{"compound": "SrLaAu2P2", "space_group": "P-3m1, #164", "system": "-3.6% uniaxial deformation along [11-20]", "method": "r2SCAN+rVV10+SOC", "cell volume per atom [A^3/atom]": 22.1}
{"compound": "AgPt5", "space_group": "P4/mmm, #123", "method": "MACE-MPA-0 (machine-learned potential)", "cell volume per atom [A^3/atom]": 16.0}
{"compound": "Fr2Tl2I3Br", "space_group": "Pm, #6", "method": "r²SCAN", "ΔH_f [eV atom⁻¹]": -1.38}
{"compound": "KLaHf2O6", "space_group": "P4/mmm, #123", "system": "using the KLaTi2O6 cell parameters", "method": "r²SCAN", "theoretical E_g (direct) [eV]": 4.280}
{"compound": "full-Heusler FeCo2Ga", "system": "+0.75% uniaxial deformation along [111]", "method": "PBEsol", "magnetization M [μB/atom]": 1.25, "lab value": "unstrained FeCo2Ga (Fm-3m): net moment = 1.26 μB/atom"}
{"compound": "Be3Zn2S3Se2", "space_group": "R3m, #160", "method": "PET-OMat-S (machine-learned potential)", "VRH shear modulus G [GPa]": 41.26, "modulus of elasticity (Hill average) [GPa]": 104.0, "elastic constant C11 [GPa]": 126.1, "elastic constant C12 [GPa]": 41.34, "elastic constant C13 [GPa]": 39.18, "elastic constant C33 [GPa]": 162.3}
{"compound": "Rh2CdMg3", "space_group": "Cmmm", "method": "r²SCAN", "electronic DOS in a window of about ±0.2 eV centered on the Fermi energy [states/eV per atom]": 0.404}
{"compound": "La2Ag3NiAl2", "space_group": "P3m1, #156", "method": "PBEsol", "electronic DOS in a window of about ±0.2 eV centered on the Fermi energy [states/eV per atom]": 0.743, "VRH shear modulus G [GPa]": 26.98, "modulus of elasticity (Hill average) [GPa]": 72.36, "elastic constant C11 [GPa]": 131.2, "elastic constant C12 [GPa]": 66.78, "elastic constant C13 [GPa]": 57.54}
{"compound": "germanium diphosphide", "space_group": "Pa-3, #205", "method": "r²SCAN", "lowest zone-centre optic mode frequency (negative when imaginary) [cm-1]": 95.31}
{"compound": "TeSe2", "space_group": "C2", "system": "-1.5% biaxial strain in the (010) plane", "method": "r2SCAN+D3(BJ)", "remark": "doubtful: two programs disagree under rev-vdW-DF2", "theoretical E_g (direct) [eV]": 0.938}
{"compound": "chalcopyrite CuBS2", "system": "+3% isotropic strain within the (110) plane", "method": "PBEsol", "cell volume per atom [A^3/atom]": 14.4}
{"compound": "ScSbTi4O11", "space_group": "Cm, #8", "method": "PBEsol", "remark": "doubtful: the cell and its end members may not have kept one structure", "enthalpy of mixing ΔH_mix from the C2/m end members Sc2Ti4O11 and Sb2Ti4O11 [meV per atom]": 15.15}